## tetragonal B3N2P [I-4m2], (110) biaxial strain, ε = -1.5%
DFT (PBEsol) results
atomic volume: 7.4 Å3/atom

## orthorhombic ordered AlP0.25As0.75 [Amm2], under an applied pressure of 4 GPa
DFT (PBEsol) results
atomic volume: 21.2 Å3/atom

## monoclinic GeTeH2 [Cm]
optB88-vdW results
atomic volume: 25.2 Å3/atom

## L12 CrPd3 [Pm-3m], -0.5% [001] uniaxial strain
r2SCAN+rVV10 results
atomic volume: 14.5 Å3/atom

## rhombohedral AuIn2Cu2Sb [R-3m]
PET-OMAD-S (machine-learned potential) results
atomic volume: 19.6 Å3/atom

## hexagonal MgI2 [P63mc]
rev-vdW-DF2 results
atomic volume: 34.2 Å3/atom
experiment: MgI2 (P-3m1): volume = 34.18 Å³/atom (150 K, diffraction)

## orthorhombic MgZrCo [Cmcm], under an applied pressure of 6 GPa
vdW-DF3-opt1 results
atomic volume: 16.8 Å3/atom

## monoclinic V3Zn6Al2Ga [C2/m], under an applied pressure of 4 GPa
DFT (r2SCAN) results
atomic volume: 13.3 Å3/atom